Calculated properties

Crystal; Symmetry; Theory; ΔEf [eV per atom]; expt.
Be2Al2Te5; Imm2; DFT (r2SCAN); -0.49; -
LiMoO2; P-1; DFT (r2SCAN); -2.12; -
Ga3 Ir1; P42/mnm; DFT (r2SCAN); -0.38; formation enthalpy = -165 kJ/mol, or -0.427 eV/atom (298 K, direct synthesis calorimetry)
Be7 F1 Nb1 O9; P2; DFT (LDA); -3.08; -